DFT-LDA gives Ba2SrInO (P4/mmm) an elastic stiffness c33 of 79.35 GPa, an elastic stiffness c44 of 28.46 GPa, a Poisson's ratio (Hill) of 0.263, a polycrystalline longitudinal sound velocity of 3.724 km s⁻¹, a polycrystalline transverse sound velocity of 2.112 km s⁻¹ and a Debye temperature derived from elastic moduli of 227.2 K. r2SCAN meta-GGA predicts that TaNa3F8 (C2/c, no. 15) (P = 4 GPa) has a cell length a of 11.20 Å, a unit-cell parameter b of 5.198 Å, a cell parameter along the c axis of 10.74 Å, a ρ of 4.915 g/cm3, an avg. NN distance rNN of 2.048 Å and a minimum distance from Ta to its nearest neighbors of 1.979 Å. Experiment gives TaNa3F8 (C2/c) a = 11.52, b = 5.38, c = 11.21 Å (X-ray diffraction, on the paper's own axes). DFT-LDA predicts that infinite-layer CuSrO2 (P4/mmm, no. 123) ((100) biaxial strain, ε = -1.2%) has a DOS within ~0.2 eV of EF of 0.174 states/eV per atom, a ⟨vF⟩ of 6.825 10⁵ m/s, an energy difference ΔE with respect to the unstrained lattice of 3.091 meV atom⁻¹ and a half-trace of the in-plane stress tensor (compression negative) of -3.101 GPa. HSE06 hybrid DFT gives WSc6O12 (R-3, no. 148) (-1% strain applied along the [1-100] axis) a cell parameter along the c axis of 8.756 Å, a ρ of 4.978 g/cm3, an avg. NN distance rNN of 1.991 Å, a minimum distance from O to its nearest neighbors of 1.909 Å, a longest center-to-vertex distance in the O coordination polyhedron of 2.220 Å and a mean strain normal to the load axis of 0.329 %. In the lab, unstrained WSc6O12 (R-3) shows a = 9.326, c = 8.826 Å (diffraction). HSE06 hybrid DFT gives Fe2Co2Cu5Au3 (Cm) (-0.5% biaxial strain in the (001) plane) a DOS within ~0.4 eV of EF of 0.264 states/eV per atom, a spin polarisation near the Fermi level of -15.61 % and a largest local magnetic moment (spin contribution) of 3.253 Bohr magnetons. DFT (PBEsol) predicts that TiCrSiC3 (P3m1, no. 156) has a K0 of 189 GPa. DFT (PBEsol) gives PdAs2O6 (P-31m, no. 162) ((10-10) biaxial strain, ε = +0.5%) a DOS within ~0.2 eV of EF of 0.441 states/eV per atom, an energy difference ΔE with respect to the unstrained lattice of 0.340 meV atom⁻¹ and a half-trace of the in-plane stress tensor (compression negative) of 1.177 GPa. HSE06 hybrid DFT predicts that Sr5N2Se2 (C2/m, no. 12) has a computed smallest direct gap of 1.700 eV and a direction-averaged hole mass mh (harmonic mean) of 1.647 m_e.